DFT results

compound & symmetry & case & theory & volume [Å³/atom] & lab value \\
\hline
hexagonal Ti$_{2}$In & P6$_{3}$/mmc, No. 194 & - & LDA & 17 & - \\
rhombohedral HgCd$_{4}$STe$_{4}$ & R3m, No. 160 & +0.8% biaxial strain in the (0001) plane & r²SCAN & 34 & - \\
tetragonal Y$_{4}$Fe$_{4}$BC$_{3}$ & I4mm, No. 107 & - & GGA-PBEsol & 15 & - \\
monoclinic AuAg$_{2}$ & C2/m, No. 12 & - & r²SCAN & 17 & - \\
orthorhombic AgCNS & Pnnm, No. 58 & +0.75% biaxial strain in the (001) plane & r2SCAN+D3(BJ)+SOC & 19 & unstrained AgCNS (Pnnm): volume 20.16 Å³/atom (diffraction) \\
rhombohedral LaYBi$_{2}$ & R$\bar{3}$m, No. 166 & - & GGA-PBEsol & 33 & - \\
tetragonal Cu$_{2}$ZnZrSe$_{4}$ & I$\bar{4}$, No. 82 & - & HSE & 24 & - \\
YScGe2O7 & C2 & - & MACE-MPA-0 (machine-learned potential) & 14 & - \\
monoclinic Ba$_{2}$CN$_{2}$BrI & Cm, No. 8 & at 1.5 GPa & r²SCAN & 27 & - \\
fluorite-type PtSn$_{2}$ & - & - & OFR2 & 22 & volume 22.25 Å³/atom (diffraction) \\
In2AlGaS4 & Cm & +0.5% biaxial strain in the (010) plane & r2SCAN+SOC & 24 & - \\
tetragonal AlN & P4$_{2}$/mnm, No. 136 & at 6 GPa & OFR2 & 11 & AlN (P63mc) at ambient pressure: volume 10.43 Å³/atom (diffraction) \\